Calculated properties

SnNi4Mn (space group #216) by r2SCAN meta-GGA => largest atom-resolved magnetic moment 3.97 Bohr magnetons, magnetisation μ0M 0.85 T, magnitude of the spin polarization at the Fermi level 52 %, E(lowest non-FM order) − E(FM) 126.4 meV per magnetic atom
As2SeS (space group #4) by HSE06 hybrid DFT => calculated electronic band gap 1.36 eV
Al3AgS5 (space group #1) by r²SCANh => cell volume per atom 21.3 A^3/atom
KCr3As3 (space group P21/m), no spin by r²SCAN+rVV10 => ρ_calc 4.87 g cm⁻³, cohesive energy 3.21 eV per atom, electronic density of states at the Fermi level N(EF) 0.289 per eV per atom
Ca2AsI (space group R-3m) by DFT (PBE) => cell volume per atom 31.4 A^3/atom [measured: volume 31.10 Å³/atom (diffraction)]
Co16V6Si7 (space group #225) by r2SCAN meta-GGA => cell volume per atom 11.3 A^3/atom
Nb6O12I7 (space group #12) by r2SCAN meta-GGA => calculated electronic band gap 1.24 eV
Mn2Co3Na5O10 (space group #12) by r²SCAN+U => cell volume per atom 10.2 A^3/atom
OsK2O4 (space group #189) by HSE06 hybrid DFT => calculated lowest direct bandgap 2.55 eV, ρ_calc 4.82 g cm⁻³
CsCl-type MgPd (space group Pm-3m) by r2SCAN meta-GGA => calculated electronic band gap 0.00 eV
La5Pb3Sb (space group P63/mcm) by r2SCAN meta-GGA => ρ_calc 7.73 g cm⁻³, signed distance to the hull of all other phases (positive above) 76 meV per atom, cohesive energy 4.33 eV per atom, electronic density of states at the Fermi level N(EF) 0.29 per eV per atom
HfGeF8 (space group #84) by r²SCAN+rVV10 => cell volume per atom 15.7 A^3/atom